Calculated properties

Calculations on a (10-10)-oriented Ga3NiIr2Ti3 surface [P-62m] (12.3 Å thick) with PBEsol yield a computed E_gap of 0.00 eV. With PBEsol, we obtain for Ag on the Cu site (AgCu) in Cu2MgBa [P63/mmc] (1 in every 16 substituted) a ΔE_sub of -0.34 eV. Calculations on a (010)-oriented Cu2SiTe3 surface [Fdd2] (6.2 Å thick) with r2SCAN (remark: doubtful: it includes the strain energy of another functional's geometry) yield a surface energy per unit area of 0.28 J/m². With MACE-MPA-0 (machine-learned potential), we obtain for HgSn3SbAs [P21/m] an E_f of 0.01 eV per atom. Calculations on NaHg2GaO4 [I-42m] with HSE06 yield an average volume per atom of 15.4 Å3/atom. With HSE06, we obtain for Ba3SrBi4O10 [Pmc21] a computed E_gap of 3.28 eV. With HSE06, we obtain for a (100)-oriented Cd2MgSSe2 surface [Imm2] (12.6 Å thick) a computed minimum direct energy gap of 2.669 eV. Calculations on a (010)-oriented Al2InSb3 surface [Imm2] (13.3 Å thick) with PBEsol yield a surface energy per unit area of 0.62 J/m². Calculations on B on the C site (BC) (next to 1 Si and 3 Ti) in Ti2SiMoC4 [P3m1] (1 in every 16 substituted) with r2SCAN yield an a of 3.244 angstrom, a lattice constant c of 10.94 angstrom, a mean distance between the dopant and its 4 nearest neighbours of 2.065 angstrom and a ΔV/V (per-atom volumes) of 1.067 %. With r2SCAN, we obtain for iron(II,III) sulfide (Fe3S4) [P63/m] an E_f of -0.35 eV per atom. With PBEsol, we obtain for ScAsSe [Pnma] a bulk elastic modulus of 90 GPa. Calculations on MgMoO4 [P4/nbm] with HSE06 yield a computed E_gap of 3.59 eV. Experimentally, MgMoO4 (C2/m) has an optical gap of 4.97 eV (the energy at which the edge's Urbach tails converge, from 100 to 500 K, by optical absorption, on a single crystal). With optB88-vdW, we obtain for the (100) surface of Sc5SiSe4 [I4/m] (17.1 Å film) (remark: doubtful: it includes the strain energy of another functional's geometry) a surface energy per unit area of 1.05 J/m². Calculations on a (001)-oriented Mo2Ta5 surface [C2/m] (7.2 Å thick) with HSE06 yield a computed E_gap of 0.00 eV. With r2SCAN, we obtain for a (110)-oriented NiSc surface [Pm-3m] (8.8 Å thick) an electronic DOS in a window of about ±0.2 eV centered on the Fermi energy of 0.560 states/eV per atom. With r2SCAN, we obtain for a neutral Pd-on-Au antisite defect (PdAu) (site 1 of 2) in Au3Pd12Mn [P4/mmm] (32-atom host supercell) (remark: doubtful) a spin polarization near the Fermi level of -18.21 % and a cell spin magnetic moment of 14.55 μ_B. With HSE06, we obtain for NiRhSrSb2 [P4/nmm] (remark: doubtful: it includes the strain energy of another functional's geometry) an E_f of -0.75 eV per atom. Calculations on a neutral Pd vacancy in Rh2PdSn [I4/mmm] (32-atom cell, from the pure elements) with vdW-DF-cx (remark: doubtful: it includes the strain energy of another functional's geometry) yield a ΔE_f of 1.33 eV. With r2SCAN, we obtain for W4Ti [I4/m] an E_f of -0.07 eV per atom. Calculations on a neutral B vacancy (VB) in CuB2SnO6 [P-1] (30 atoms per supercell, pure elements as reference) with r2SCAN yield a ΔE_f of 10.18 eV. With rev-vdW-DF2, we obtain for AlPdCaGe [R3m] an electronic DOS in a window of about ±0.4 eV centered on the Fermi energy of 0.476 states/eV per atom. Calculations on Cu6NiCo [P3m1] with PBEsol yield an electronic DOS in a window of about ±0.2 eV centered on the Fermi energy of 0.624 states/eV per atom, a spin polarization near the Fermi level of -26.68 %, a G_H of 65.79 GPa, an isotropic Young's modulus in the Voigt–Reuss–Hill (VRH) scheme of 176.2 GPa, an elastic stiffness constant C11 of 287.9 GPa and an elastic stiffness constant C12 of 161.8 GPa. With HISS, we obtain for Sb on the Te site (SbTe) (site 2 of 2) in ordered PtS0.5SeTe0.5 [Cm] (25% Sb doping) an electronic DOS in a window of about ±0.4 eV centered on the Fermi energy of 0.093 states/eV per atom. Calculations on Ba6Zn6Ge3SnSi2 [P-62m] with BLYP (remark: doubtful: it includes the strain energy of another functional's geometry) yield an energy of mixing ΔE_mix (reference states: Ba2Zn2GeSn and Ba2Zn2GeSi, both in space group P-6m2) of -2.986 meV per atom. Calculations on an atomically thin sheet of SnCdSCl2 [Cmcm] (1-layer slab) with r2SCAN+rVV10 yield an electron affinity (EA) of 3.02 eV. With PBEsol, we obtain for Ga2Nb3Ti [Cmmm] an E_f of -0.30 eV per atom. With GAM, we obtain for CdHgZn2Se4 [Pm] (remark: doubtful: the gap is so narrow that the bands may be inverted) an electron effective mass of 0.03 m₀. Calculations on a (100)-oriented SnGe4Si surface [I-4m2] (H-terminated 4.1 Å slab) with LAK yield a computed minimum direct energy gap of 1.893 eV. With r2SCAN+D3(BJ), we obtain for S on the O site (SO) (5-fold site) in Ti4O5 [I4/m] (1 in every 20 substituted) an electronic DOS in a window of about ±0.4 eV centered on the Fermi energy of 0.454 states/eV per atom. Calculations on PbGeTe6 [P4/mmm] with PBEsol yield an average volume per atom of 30.6 Å3/atom. Calculations on Mg4TeSeCl4 [C2/m] with MACE-MPA-0+D3(BJ) (machine-learned potential) yield a bulk elastic modulus of 24 GPa. Calculations on the (110) surface of HoVO4 [I41/amd] (7.5 Å film) with PBEsol yield a surface energy per unit area of 0.62 J/m².